Calculated properties

Q: What does MS2 give for orthorhombic cesium tantalum oxide (CsTaO₃) (Cmmm) (remark: doubtful: it includes the strain energy of another functional's geometry)?
A: The formation enthalpy is -2.56 eV/atom.

Task: estimate the GGA-PBEsol result for RuAl3 (P42/mnm).
Answer: formation enthalpy -0.46 eV/atom

Q: What does HSE give for trigonal Sc-Ti compound ScTi (P3̄m1) (2 + 2 superlattice) (remark: doubtful: it includes the strain energy of another functional's geometry)?
A: The formation enthalpy is 0.08 eV/atom.

Task: estimate the GGA-PBEsol result for rhombohedral Ga₅N₂PAs₂ (R3m).
Answer: formation enthalpy -0.15 eV/atom

Q: What does HSE give for rhombohedral scandium niobium carbide (ScNbC₂) (R3̄m) (remark: doubtful: it includes the strain energy of another functional's geometry)?
A: The formation enthalpy is -0.76 eV/atom.

Task: estimate the SG4 result for Cd2Si2PAs3 (C2).
Answer: formation enthalpy -0.09 eV/atom

Q: What does HSE give for triclinic CsGeTeS₂ (P1)?
A: The formation enthalpy is -0.64 eV/atom.

Task: estimate the GGA-PBEsol result for LiAg2NbS4 (P-42m).
Answer: formation enthalpy -0.71 eV/atom

Task: estimate the DFT-LDA result for trigonal indium gallium aluminum arsenide (InGa₄AlAs₆) (P3m1).
Answer: formation enthalpy -0.31 eV/atom

Task: estimate the RPA@PBEsol result for MnCu2Al Heusler alloy (Fm-3m) (remark: doubtful: it includes the strain energy of another functional's geometry).
Answer: formation enthalpy -0.19 eV/atom

Task: estimate the rSCAN result for hexagonal potassium hafnium hydride (K₂HfH₆) (P6̄2m).
Answer: formation enthalpy -0.44 eV/atom

Task: estimate the r²SCAN result for monoclinic K₂S₂O₅ (P2₁/m).
Answer: formation enthalpy -1.70 eV/atom
Measurements on it find a formation enthalpy of -1517.5 kJ/mol (K0_1 type, 298 K).

Task: estimate the WC result for rutile-type RuO₂.
Answer: formation enthalpy -1.27 eV/atom
As measured, it has a formation enthalpy of -305.1 kJ/mol (298 K, Kubaschewski thermochemical tables).

Q: What does GGA-PBEsol give for tetragonal Ni-Cu-Ga compound Ni₂CuGa (I4̄m2)?
A: The formation enthalpy is -0.24 eV/atom.

Q: What does DFT-LDA give for trigonal TiSnSeTe₃ (P3m1)?
A: The formation enthalpy is -0.32 eV/atom.

Q: What does AM05 give for tetragonal K₂HfCl₄Br₂ (I4/m) (remark: doubtful: it includes the strain energy of another functional's geometry)?
A: The formation enthalpy is -1.84 eV/atom.

Q: What does r²SCAN give for tetragonal Ta₂NbWGe₂Si₆ (I4mm)?
A: The formation enthalpy is -0.29 eV/atom.

Task: estimate the r²SCAN+rVV10 result for trigonal Ru-Ir compound RuIr (P3m1).
Answer: formation enthalpy 0.00 eV/atom

Task: estimate the r²SCAN result for orthorhombic manganese tin oxide (Mn₂SnO₄) (Cmmm).
Answer: formation enthalpy -1.80 eV/atom

Q: What does GGA-PBEsol give for monoclinic scandium yttrium nitride (Sc₅YN₆) (P2/m)?
A: The formation enthalpy is -2.02 eV/atom.

Q: What does r²SCAN-L give for tetragonal yttrium palladium silicide (YPd₆Si) (P4/mmm) (remark: doubtful: it includes the strain energy of another functional's geometry)?
A: The formation enthalpy is -0.57 eV/atom.

Task: estimate the optPBE-vdW result for orthorhombic vanadium platinum boride (V₃PtB₄) (Pmmm).
Answer: formation enthalpy -0.66 eV/atom

Q: What does r²SCAN give for triclinic CdAl₂Se₃Te (P1)?
A: The formation enthalpy is -0.87 eV/atom.

Q: What does mBEEF give for HfSiO4 (F-43m)?
A: The formation enthalpy is -3.39 eV/atom.
Experiment gives HfSiO4 (I41/amd) a formation enthalpy of -2050 kJ/mol, or -3.542 eV/atom (powder, 298 K, drop solution calorimetry).

Task: estimate the SG4 result for monoclinic Pd-Pt-Sn compound Pd₂PtSn₄ (C2/m).
Answer: formation enthalpy -0.58 eV/atom

Task: estimate the PET-OMAD-S (machine-learned potential) result for rhombohedral zirconium indium nitride (Zr₂InN) (R3̄m).
Answer: formation enthalpy -1.23 eV/atom

Task: estimate the DFT-LDA result for orthorhombic barium lanthanum copper sulfide (BaLaCuS₃) (Cmcm) (remark: doubtful: it includes the strain energy of another functional's geometry).
Answer: formation enthalpy -1.84 eV/atom

Task: estimate the HSE06+D3(BJ) result for trigonal Hf₃S₄Te₂ (P3m1).
Answer: formation enthalpy -1.56 eV/atom

Task: estimate the HSE result for orthorhombic gallium oxide (GaO) (Immm) (remark: doubtful: it includes the strain energy of another functional's geometry).
Answer: formation enthalpy -1.62 eV/atom

Q: What does PBEsol+SOC give for orthorhombic In₂Al₃As₃Sb₂ (Imm2) (remark: doubtful: it includes the strain energy of another functional's geometry)?
A: The formation enthalpy is -0.21 eV/atom.

Q: What does RPA@r²SCAN give for trigonal Sc₂SSeH₂ (P3̄m1)?
A: The formation enthalpy is -1.44 eV/atom.

Task: estimate the GGA-PBEsol result for SnN2 (Pa-3).
Answer: formation enthalpy 0.27 eV/atom